Simulation summary

MoNb₂Ru (Fm3̄m), Pb_Mo, 1 out of 8 by PBEsol -> substitution energy 2.49 eV
PbSn₃Te₄ (Cmmm), Cl_Te (next to 2 Pb and 4 Sn), 1 out of 16 by HSE06 -> calculated gap between filled and empty levels 0.000 eV
HfNTiZn (Cmcm) by PBEsol -> elastic Debye temperature 474.6 K
Al₄CoRuTaTi (Pmm2) by r2SCAN -> volume 15.1 Å³/atom
α-nickel(II) molybdate (C2/m), W_Mo (site 1 of 2), doped with 25% tungsten by r2SCAN -> net spin moment of the cell 8 μB, largest spin moment on one atom 1.667 μB
In₂N₃Sc (112̄0) surface (P3m1), slab thickness = 3.5 Å by r2SCAN -> mean distance to the nearest neighbour 2.007 Å, distance between the film's outermost nuclei 2.105 Å, shortest distance between two atoms 1.955 Å
AlAs₃Ga₄N₂ (112̄0) surface (R3m), slab thickness = 5.5 Å by HISS -> ionization energy 5.73 eV
Al2CS (P-4m2), In substituting for Al, 1 in 16 by HSEsol -> calculated widest gap near the Fermi level 1.157 eV, calculated gap between filled and empty levels 1.157 eV
CS₂Se₃Y₆ (0 1 0) surface (C2/m), slab thickness = 5.8 Å by r2SCAN -> work function 2.64 eV
MgAg2SnS4 (P-42m), Cl substituting for S, 1 in 16 by HSE06 -> lattice constant a 5.715 Å, lattice constant c 5.993 Å, mean distance from the doped site to its 4 nearest neighbours 2.787 Å, change in volume per atom 1.622 %
GaAl3P2Sb2 (Cm) by PBEsol (remark: without LO-TO splitting) -> highest zone-center phonon frequency 423 cm-1
rocksalt indium monoarsenide (Fm3̄m), Sn_In, 1 out of 16 by HSE06 -> density of states within about 0.4 eV of the Fermi level 0.492 states/eV per atom
HgIn₈Sb₈Se₂Zn (Cm) by PBEsol -> energy of mixing from HgIn4Sb4Se and ZnIn4Sb4Se in the R3m structure -3.206 meV/atom
YNiGe (Pnma), neutral B interstitial, 24-atom cell by PBEsol -> density of states within about 0.4 eV of the Fermi level 0.510 states/eV per atom
Ga₇MgSr₂ (P4̄m2), neutral v_Ga (site 2 of 5), 30-atom supercell, referenced to the pure elements by r2SCAN -> formation energy 0.80 eV
Mo₃Se₂Te₆Ti (P3m1) by LDA -> density of states within about 0.4 eV of the Fermi level 0.280 states/eV per atom
AuMoV₂ (1 1 0) surface (P4/mmm), slab thickness = 8.8 Å by HISS -> work function 4.51 eV
As₄Ca₅P₄ (0 1 0) surface (C2/m), slab thickness = 18.1 Å by HISS -> electron affinity 2.10 eV
Co₂GaY₂ (P4/mbm) by r2SCAN (remark: doubtful: it relaxed to a cell whose proportions differ from the given one's by over 8%) -> volume 19.2 Å³/atom
AgBiSe₃Sr (0 1 0) surface (P2₁/m), slab thickness = 8.4 Å by r²SCAN+D3(BJ) -> calculated smallest direct gap 1.678 eV
GaVZn₂ (P4/mmm), neutral vanadium on the zinc site, 32-atom supercell, referenced to the pure elements by LDA (remark: doubtful: it includes the strain energy of another functional's geometry) -> formation energy 0.56 eV
Ca₂LaRh (Cmcm) by vdW-DF3-opt1 -> density of states within about 0.2 eV of the Fermi level 0.665 states/eV per atom
BiSbTe₃ (Pmn2₁), Sn_Bi (6-fold site), 1 out of 8 by r²SCAN+D3(BJ) -> calculated widest gap near the Fermi level 0.483 eV, calculated gap between filled and empty levels 0.000 eV
MnSbTi (0 0 1) surface (P4/nmm), slab thickness = 6.0 Å by GAM -> density of states within about 0.2 eV of the Fermi level 0.401 states/eV per atom
Ag₂GeTe₄Zn (I4̄2m), I_Te, 1 out of 16 by PBEsol -> density of states within about 0.4 eV of the Fermi level 0.241 states/eV per atom
wolframite-type scandium orthoniobate (P2/c), Na_Nb, 1 out of 4 by LC-ωPBE (remark: doubtful) -> calculated widest gap near the Fermi level 6.279 eV; vs lab value: undoped ScNbO4 (monoclinic wolframite-type, P2/c): band gap 4.8 eV (powder, UV-vis diffuse reflectance)
Ag₂Pd₅Sc (1 0 0) surface (I4/mmm), slab thickness = 9.9 Å by PBEsol -> surface energy 1.67 J/m2
GeSiSn₂ (Pm), Al_Sn (site 4 of 6), 1 out of 12 by r2SCAN -> substitution energy 0.09 eV
Hf3TiS3Se5 (Pm), sheet, 1 layer by rVV10 -> ionization energy 5.73 eV
Cl₃TlZn (C2/m) by PBEsol -> bulk modulus 14 GPa
HfV6Sn6 (P6/mmm), (10-11) surface, 12.4 Å film by r2SCAN -> mean distance to the nearest neighbour 2.661 Å, distance between the film's outermost nuclei 11.42 Å, shortest distance between two atoms 2.358 Å
CoNi2Cu (R-3m), (11-20) surface, 7.4 Å film by r2SCAN -> net magnetic moment 0.83 μB/atom